Calculated properties

Formula  Symmetry  System  Theory  Remark  Result  experiment
SnZnCdGeO₆  R3  neutral interstitial Sn, 40-atom host supercell  PBE0@PBE  -  calculated widest gap near the Fermi level 2.385 eV; calculated gap between filled and empty levels 2.385 eV  -
Nb₃Ta₃CN₂  P3  -  PBEsol  -  energy of formation -0.95 eV/atom  -
SnPbGe2  Pmn21  (100) surface, 6.6 Å film  rev-vdW-DF2  -  density of states within about 0.2 eV of the Fermi level 0.391 states/eV per atom  -
titanium disulphide  P6₃/mmc  isolated sheet, 2 monolayers  rev-vdW-DF2  -  ionization energy 6.69 eV  -
α-cristobalite SiO2  P41212  (100) surface, 5.1 Å film  PET-MAD-S 1.6 (machine-learned potential)  -  surface energy 0.80 J/m2  SiO2 (amorphous): mean surface energy 0.259 J/m² (296 K, surface enthalpy, dried precipitated silica gel, heat of solution calorimetry)
indium sulphide  R3̄c  -  HSE06@PBE  -  calculated band gap 1.09 eV  In2S3 (β, I41/amd): band gap 2.0 eV
Al₅P₃As₂  Imm2  -  PBEsol  -  energy of formation -0.51 eV/atom  -
ScYN₂ (1 0 0)  P4/nmm  10.1 Å thick layer  PBE  -  electron affinity 2.43 eV  -
beta-nickel monoaluminide (1 1 0)  -  6.1 Å thick layer  PBEsol  -  work function 4.78 eV  work function 4.81 eV (CsCl structure (B2), (110) face, photoemission low-energy cutoff)
LuMg  P6̄m2  -  PET-MAD-S 1.6 (machine-learned potential)  without LO-TO splitting  top optical phonon 215 cm-1  -
Cd₂MgK₃F₉  P3̄m1  -  HSEsol  -  calculated band gap 6.14 eV  -
Ta  Im-3m  neutral C interstitial, 32-atom cell  PBEsol  -  density of states within about 0.4 eV of the Fermi level 1.103 states/eV per atom  -
GaScAlN₃ (1 1 0)  I4mm  6.5 Å thick layer  vdW-DF  doubtful: it includes the strain energy of another functional's geometry  surface energy 0.91 J/m2  -
zinc monoxide (1 1 0)  F4̄3m  9.7 Å thick layer  r2SCAN  -  electron affinity 4.56 eV  ZnO (P63mc): electron affinity 4.3 eV
Ni₂Pt  -  thin (001)-oriented layer, film thickness ~12 Å, {110}-oriented with respect to the parent cubic axes  r2SCAN  -  net moment 0.71 μB/atom  -
AuCu3-type In₃Sc (1 1 1)  Pm3̄m  10.3 Å thick layer  PBEsol  -  work function 4.15 eV  -
MoW₄ (0 1 0)  Fmmm  6.7 Å thick layer  r2SCAN  -  density of states within about 0.2 eV of the Fermi level 0.838 states/eV per atom  -
Mg3Sn  P63/mmc  (0001) surface, 10.3 Å film  LDA  -  surface energy 0.56 J/m2  -
AlWTiC  P3̄m1  -  PET-OMat-S (machine-learned potential)  -  energy of formation -0.41 eV/atom  -
InGaNAs  P3m1  -  PET-OMat-S (machine-learned potential)  without LO-TO splitting  top optical phonon 500 cm-1  -
HfTeS2  P21/m  neutral Hf vacancy, 32-atom cell  PBE+D3(BJ)  doubtful  density of states within about 0.4 eV of the Fermi level 0.260 states/eV per atom  -
Pt3Ni5Si8  Cm  neutral Si vacancy (site 2 of 6), 32-atom cell  LDA  -  density of states within about 0.4 eV of the Fermi level 0.308 states/eV per atom  -
SnFe₆Ge₂Si₃  P3m1  -  r2SCAN  doubtful: it includes the strain energy of another functional's geometry  energy of formation -0.02 eV/atom  -
Mn₂LaSi₂ (1 0 1)  I4/mmm  3.8 Å thick layer  PBE  -  work function 4.62 eV  -
SnSi₃C₂Ge₂  R3m  Bi-on-Sn substitution, 1 of 4 replaced  PBEsol  -  lattice constant a 3.635 Å; lattice constant c 36.15 Å; mean distance from the doped site to its 3 nearest neighbours 2.333 Å; change in volume per atom 1.906 %  -
GaIn₂As₂Sb  P3m1  neutral In vacancy (next to 4 As), 24-atom host supercell, chemical potentials taken from the elemental phases  r2SCAN  doubtful: it includes the strain energy of another functional's geometry  defect formation energy 3.72 eV  -
Nb₄AsP₃  C2  Si-on-P substitution (site 1 of 2), with 16.7% silicon  r2SCAN  doubtful: the average over energy may be far from the value at the Fermi level itself, and can even change the other way  density of states within about 0.4 eV of the Fermi level 0.341 states/eV per atom  -
Cu  Fm-3m  (110) surface, 7.5 Å film  LDA (VWN)  doubtful  density of states within about 0.2 eV of the Fermi level 0.342 states/eV per atom  -
alpha-gallia  -  -  SevenNet-0 (machine-learned potential)  -  elastic constant C44 61.17 GPa; Poisson's ratio (Hill average) 0.332; longitudinal speed of sound in a polycrystal 7.007 km/s; transverse speed of sound in a polycrystal 3.513 km/s; elastic Debye temperature 543.6 K  Ga2O3 (C2/m): Poisson's ratio 0.31 (single crystal, resonant ultrasound spectroscopy), Debye temperature 738 K
GeSi₃O₈  C2/m  N-on-O substitution (site 1 of 3), 1 of 24 replaced  LDA  -  net spin moment of the cell 1 μB; largest spin moment on one atom 0.810 μB  -
AlGaIn₂O₆  P6̄m2  neutral In vacancy, 30-atom host supercell  PBEsol  -  mean outward shift of the defect site's first shell of neighbours 0.250 Å; largest shift of a host atom 0.269 Å  -
SnGe  F-43m  -  PBEsol  -  density of states within about 0.4 eV of the Fermi level 0.069 states/eV per atom  -